Co5Ti6 (space group Immm, No. 71) by HSEsol → volume 13.1 Å³ per atom
SbO2IF8 (space group P21/c, No. 14), at 4 GPa by HSE06+D3(BJ) → calculated smallest direct gap 4.963 eV
TaVW2C3 (space group R3m, No. 160) by PET-OMat-S (machine-learned potential) (remark: without LO-TO splitting) → highest zone-center phonon frequency 690 cm⁻¹
PuSe2 (space group P4/nmm, No. 129), under biaxial strain of +1.5% in the (001) plane by DFT-PBEsol → net magnetic moment 1.64 μB per atom
Nb2TaVGe2 (space group Immm), on the lattice of Hf2TaVGe2 by DFT-r2SCAN → density of states within about 0.2 eV of the Fermi level 0.613 states/eV per atom
dolomite-type MgCdC2O6 (space group R-3, No. 148), under uniaxial strain of -1.5% in the [11-20] direction by HSE06+BSE → binding energy of the lowest direct exciton 1.968 eV, energy of the lowest bright exciton 5.609 eV, refractive index at 589 nm with excitons 1.811
Al3NP2 (space group P3m1, No. 156) by DFT-PBEsol → volume 16.8 Å³ per atom
Co4CuAl5 (space group R-3m, No. 166) by DFT-r2SCAN → density of states within about 0.2 eV of the Fermi level 0.569 states/eV per atom
Ag2Zn3Ga3 (space group R32, No. 155) by DFT-r2SCAN → density 8.022 g/cm³, mean distance to the nearest neighbour 2.594 Å, lattice constant a 7.159 Å, lattice constant c 8.689 Å, mean distance from the Ga site to its 14 nearest neighbours 2.936 Å
Li2Si3O7 (space group Pbcm, No. 57), under uniaxial strain of -1.6% in the [100] direction by DFT-PBEsol → volume 12.0 Å³ per atom [observed: unstrained Li2Si3O7 (Pbcm): volume 11.95 Å³/atom (298 K, diffraction)]
Bi2O2Se (space group I4/mmm), -0.8% uniaxial strain along [100] by PET-OMat-S (machine-learned potential) → volume 19.0 Å³ per atom [observed: unstrained Bi2O2Se (I4/mmm): volume 18.49 Å³/atom (diffraction)]
Al4N2PAs (space group Cm) by DFT-r2SCAN → formation energy -0.75 eV per atom
Sr2SiGeH12 (space group R-3m) by MACE-MPA-0+D3(BJ) (machine-learned potential) → volume 10.3 Å³ per atom
SrTaH7 (space group P21/m, No. 11), at 9 GPa by LMBJ → calculated band gap 2.65 eV
Cr3NbHf2N6 (space group P3m1, No. 156) by DFT-r2SCAN → density of states within about 0.4 eV of the Fermi level 0.242 states/eV per atom, spin polarisation near the Fermi level -18.23 %, largest spin moment on one atom 2.516 μB
C16H48Ge4Al2P2 (space group P-1, No. 2) by HSE06+D3 → calculated smallest direct gap 5.096 eV
CSi5 (space group R32, No. 155), under biaxial strain of -1% in the (0001) plane by N12 → volume 15.0 Å³ per atom
Zn2Cd2SeTe3 (space group Amm2, No. 38) by BLYP (remark: doubtful: it includes the strain energy of another functional's geometry) → formation energy -0.54 eV per atom
YWF6 (space group Fm-3m), +1% biaxial strain in the (001) plane by CHGNet 0.3.0 (machine-learned potential) → volume 20.5 Å³ per atom
AgMnZnAsTe4 (space group I-4, No. 82), using the AgLiMnAsTe4 cell parameters by BEEF-vdW → largest spin moment on one atom 4.180 μB
Ba2SrAlO (space group P4/mmm, No. 123) by DFT-PBEsol → density of states within about 0.2 eV of the Fermi level 0.723 states/eV per atom, shear modulus (Hill average) 22.44 GPa, Young's modulus (Hill average) 56.34 GPa, elastic constant C11 65.11 GPa, elastic constant C12 16.03 GPa, elastic constant C13 29.59 GPa
BaAg2Ga (space group R-3m, No. 166) by PET-OMAD-S (machine-learned potential) → formation energy -0.23 eV per atom
KTaN2 (space group Fd-3m, No. 227) by PET-MAD-S 1.6+D3(BJ) (machine-learned potential) → shear modulus (Hill average) 26.33 GPa, Young's modulus (Hill average) 72.83 GPa, elastic constant C11 119.0 GPa, elastic constant C12 95.93 GPa, elastic constant C44 45.31 GPa, Poisson's ratio (Hill average) 0.383
C2H8ClN (space group C2/m, No. 12) by N12 (remark: doubtful: it includes the strain energy of another functional's geometry) → formation energy -0.34 eV per atom
LTO La2CuO4, under uniaxial strain of +3% in the [010] direction by DFT-PBEsol → density of states within about 0.4 eV of the Fermi level 0.137 states/eV per atom, energy relative to the unstrained cell 6.462 meV/atom, uniaxial stress, positive in tension 5.371 GPa
HfTa3N4 (space group C2/m, No. 12) by DFT-r2SCAN → density 14.59 g/cm³, mean distance to the nearest neighbour 2.237 Å, lattice constant a 12.79 Å, lattice constant b 2.948 Å, lattice constant c 5.121 Å, β of the conventional cell 113.6 °
Ag2SiO3 (space group P212121, No. 19), under uniaxial strain of +0.8% in the [010] direction by DFT-PBEsol → hole mass (harmonic mean over directions) 1.674 m_e, energy relative to the unstrained cell 0.048 meV/atom, uniaxial stress, positive in tension 0.324 GPa
Pd2Rh2Cu (space group Cmcm, No. 63) by DFT-PBEsol → bulk modulus 228 GPa
Ni8Zn (space group I4/mmm, No. 139) by DFT-PBEsol → elastic constant C13 177.7 GPa, elastic constant C33 294.5 GPa, elastic constant C44 137.4 GPa, largest spin moment on one atom 0.509 μB, Poisson's ratio (Hill average) 0.305, longitudinal speed of sound in a polycrystal 6.092 km/s
ScPt5Pb2 (space group I4/mmm, No. 139) by PET-OMAD-S (machine-learned potential) → volume 19.7 Å³ per atom
MnNi6Ga (space group P-6m2) by optB88-vdW (remark: doubtful: it includes the strain energy of another functional's geometry) → formation energy -0.14 eV per atom
brookite TiO2 by GFN1-xTB (tight binding) → volume 9.6 Å³ per atom [observed: volume 10.72 Å³/atom (diffraction)]